How well do first-principles methods describe B2 TaRu (Pm-3m)?

Lattice constant a. Calculations give 3.14 Å with PBEsol, 3.159 Å with r2SCAN, 3.115 Å with LDA and 3.174 Å with PBE. Experiment gives 3.187 Å (diffraction).

Volume. Calculations give 15.4 Å³/atom with AM05, 16.05 Å³/atom with CHGNet 0.3.0 (machine-learned potential), 15.77 Å³/atom with r2SCAN, 15.16 Å³/atom with LDA, 15.92 Å³/atom with r2SCAN-L, 15.85 Å³/atom with PBE+rVV10L, 15.49 Å³/atom with PBEsol, 15.46 Å³/atom with PET-OMAD-S (machine-learned potential), 16.04 Å³/atom with PW91, 15.98 Å³/atom with PBE, 16.17 Å³/atom with revPBE, 15.69 Å³/atom with r2SCAN+SOC, 15.49 Å³/atom with SCAN and 16.22 Å³/atom with RPBE. Experiment gives 16.19 Å³/atom (diffraction).